Computed values

Al<sub>2</sub>(SeO<sub>3</sub>)<sub>3</sub>·6H<sub>2</sub>O [P-62c, hexagonal] by r²SCAN+rVV10 => net magnetic moment μ 0.00 Bohr magnetons per atom
bismuth manganite [Cc, monoclinic] by r²SCAN+U+rVV10 => net magnetic moment μ 0.80 Bohr magnetons per atom; vs lab value: BiMnO3 (monoclinic distorted perovskite, C2/c): saturation moment per atom 0.72 μB (ceramic, 5 K, magnetometry)
AgSiAsTe [I2<sub>1</sub>2<sub>1</sub>2<sub>1</sub>, orthorhombic] by r²SCAN+rVV10 => net magnetic moment μ 0.00 Bohr magnetons per atom
NaPd4P2 [P42/mnm] by PBEsol => net magnetic moment μ 0.00 Bohr magnetons per atom
Nb<sub>6</sub>SiB<sub>2</sub> [P-62m, hexagonal] by PBE => net magnetic moment μ 0.00 Bohr magnetons per atom
Rb<sub>3</sub>OI [Pm-3m, cubic] by r²SCAN+rVV10 => net magnetic moment μ 0.00 Bohr magnetons per atom
AgS<sub>4</sub> [C2, monoclinic] by PBE => net magnetic moment μ 0.00 Bohr magnetons per atom
Zr<sub>2</sub>CuH<sub>2</sub> [I4/mmm, tetragonal] by r2SCAN => net magnetic moment μ 0.00 Bohr magnetons per atom
C14 Laves phase ZrRe<sub>2</sub> by r2SCAN => net magnetic moment μ 0.00 Bohr magnetons per atom
Tl<sub>2</sub>Ge(BO<sub>3</sub>)<sub>2</sub> [R-3, rhombohedral] by r²SCAN+rVV10 => net magnetic moment μ 0.00 Bohr magnetons per atom
VMoB4 [R3m] by PBE => net magnetic moment μ 0.00 Bohr magnetons per atom
LiBeN [P-6m2, hexagonal] by r²SCAN+rVV10 => net magnetic moment μ 0.00 Bohr magnetons per atom
ZnSeO3 [R-3] by r²SCAN+rVV10 => net magnetic moment μ 0.00 Bohr magnetons per atom
Li<sub>3</sub>MgCd<sub>2</sub>P<sub>3</sub> [C2/m, monoclinic] by r2SCAN => net magnetic moment μ 0.00 Bohr magnetons per atom
Tb<sub>2</sub>AuGe<sub>6</sub> [Amm2, orthorhombic] by PBEsol (remark: 4f moments left out) => net magnetic moment μ 0.00 Bohr magnetons per atom
Mn<sub>3</sub>IrH [P6<sub>3</sub>/mmc, hexagonal] by r2SCAN => net magnetic moment μ 0.00 Bohr magnetons per atom
RbCuO [I4<sub>1</sub>/amd, tetragonal] by r2SCAN => net magnetic moment μ 0.00 Bohr magnetons per atom
copper tantalum sulfide [P-43m, cubic] by r2SCAN => net magnetic moment μ 0.00 Bohr magnetons per atom
FeCrCl<sub>4</sub> [P2<sub>1</sub>2<sub>1</sub>2, orthorhombic] by r²SCAN+U+rVV10 => net magnetic moment μ 0.00 Bohr magnetons per atom
PrBi<sub>2</sub> [Cmce, orthorhombic] by r2SCAN (remark: 4f moments left out) => net magnetic moment μ 0.00 Bohr magnetons per atom
bismuth oxysulfide [P4/nmm, tetragonal] by optB86b-vdW => net magnetic moment μ 0.00 Bohr magnetons per atom
AlCrSbO6 [P-31c] by PBE => net magnetic moment μ 0.22 Bohr magnetons per atom
ScNb<sub>2</sub>Si<sub>2</sub> [I4/mmm, tetragonal] by r2SCAN => net magnetic moment μ 0.00 Bohr magnetons per atom
LiCl [P42/mnm] by r2SCAN => net magnetic moment μ 0.00 Bohr magnetons per atom